Simulation summary

HSE run on Ta2PtGa3 [#166], using the Ta2PtCu3 cell parameters finished: theoretical E_gap = 0.00 eV
r²SCAN run on Ga3BP4 [#160] finished: lowest q = 0 optical phonon frequency ν_opt (minus sign if imaginary) = 73.68 1/cm
HSE run on Cs5AgCl4 [#139], [001] axis strained uniaxially by -1.6% finished: theoretical E_gap = 1.90 eV
HSE12s run on FeCoNiPt [#47] finished: net magnetization = 1.74 μB/atom [lab value: FeCoNiPt (alloy, Fm-3m): saturation moment per atom 1.452 μB (50 K, isothermal magnetization)]
PET-OMat-S (machine-learned potential) run on TaAsP [#129] finished: C44 = 68.92 GPa, VRH Poisson's ratio = 0.312, polycrystalline longitudinal sound velocity = 4.721 km/s, vt (polycrystal) = 2.469 km/s, Debye characteristic temperature from elastic data = 323.6 K
HSE06+D3(BJ) run on ordered ZrS0.5Se0.5Te [#156], [11-20] axis strained uniaxially by +1.6% finished: cell volume per atom = 25.5 Å³/atom
HSE06+D3 run on Li2TeIBr5 [#8], [100] axis strained uniaxially by -1% finished: lowest q = 0 optical phonon frequency ν_opt (minus sign if imaginary) = 54.04 1/cm
r2SCAN+D4 run on AuAs [#63] finished: electronic density of states near the Fermi level (within about 0.2 eV) = 0.335 states/eV per atom, mean carrier speed at the Fermi energy = 6.821 10⁵ m/s
GGA-PBEsol run on TlCdPCl6 [P312] finished: Debye characteristic temperature from elastic data = 145.5 K
DFT-LDA run on TiSi4C5 [#82] (remark: doubtful: it includes the strain energy of another functional's geometry) finished: ΔHf = -0.17 eV/atom
optB86b-vdW run on Ba3IrO6 [#12] (remark: not the ground state) finished: net magnetization = 0.30 μB/atom
HSE run on YAgCuIn [Imm2] finished: theoretical E_gap = 0.00 eV
vdW-DF2 run on VTiCN [#160], pressurized to 7.5 GPa finished: electronic density of states near the Fermi level (within about 0.2 eV) = 0.472 states/eV per atom, mean carrier speed at the Fermi energy = 3.834 10⁵ m/s
PET-OMat-S (machine-learned potential) run on BeZnSi2Sb3P [#1] finished: G_VRH = 38.13 GPa, aggregate Young's modulus Y (VRH) = 94.57 GPa, highest Γ-point phonon frequency of the simulation cell = 522.7 1/cm, energy relative to the composition-weighted average of BeZnSi2P4 and BeZnSi2Sb4 in their I-4 forms = 27.15 meV atom⁻¹, VRH Poisson's ratio = 0.240, polycrystalline longitudinal sound velocity = 4.963 km/s
SCAN run on PbSi5C4Ge2 [P3m1] (remark: doubtful: it includes the strain energy of another functional's geometry) finished: ΔHf = 0.43 eV/atom
PET-OMAD-S (machine-learned potential) run on Na2InAsI6 [#146] finished: bulk elastic modulus = 15 GPa
GGA-PBEsol run on ordered Zr0.5Ti0.5S2 [#2] finished: ΔHf = -1.41 eV/atom
HSE run on Pb3CdSnS5 [R3m], +0.5% uniaxial strain along [0001] finished: cell volume per atom = 24.8 Å³/atom
DFT-LDA run on BaMg2In2 [#139] (remark: without LO-TO splitting) finished: top zone-centre optical mode = 230 1/cm
r²SCAN run on ordered CaGa2Se1.5S2.5 [#6] finished: calculated density = 3.829 g/cm3, average distance from each atom to its closest neighbor = 2.412 Å, a-axis lattice constant = 5.947 Å, lattice constant b = 10.39 Å, lattice parameter c = 6.055 Å, lattice angle β of the conventional cell = 118.8 deg
GGA-PBEsol run on RbBrF2 [#166], -2.25% biaxial strain parallel to (0001) (remark: without LO-TO splitting) finished: top zone-centre optical mode = 458 1/cm
M06-SX run on GaAlPSb [R3m] finished: theoretical E_gap = 0.94 eV
WC run on Ga2AlBP4 [#156], +3% biaxial strain parallel to (10-10) (remark: without LO-TO splitting) finished: top zone-centre optical mode = 650 1/cm
MACE-MPA-0+D3(BJ) (machine-learned potential) run on CaPbSO6 [P312] finished: lowest q = 0 optical phonon frequency ν_opt (minus sign if imaginary) = 90.14 1/cm
HSE run on ScAlRh2 [#225], using the ScZrRh2 cell parameters finished: theoretical E_gap = 0.00 eV
HSE12 run on NiSbAs [#31] finished: theoretical E_gap = 0.00 eV
GGA-PBEsol run on Hf2Nb2VN5 [#156] finished: bulk elastic modulus = 298 GPa
GGA-PBEsol run on Ba4N2HI [#166], using the Ba4N2HBr cell parameters (remark: doubtful) finished: orientationally averaged electronic relative permittivity εr,∞ = 6.922, mean long-wavelength refractive index = 2.631
LC-ωPBE run on TiCl2 [#160] finished: theoretical smallest valence-to-conduction band gap at the same k-point = 5.057 eV
GGA-PBEsol run on HfRhNiCu [Pmmm] finished: cell volume per atom = 13.6 Å³/atom
GGA-PBEsol run on ordered CaAuP0.5Sb0.5 [#156], pressurized to 4 GPa finished: lowest q = 0 optical phonon frequency ν_opt (minus sign if imaginary) = 59.98 1/cm
SevenNet-0 (machine-learned potential) run on SrAg2O2 [#164] (remark: without LO-TO splitting) finished: top zone-centre optical mode = 374 1/cm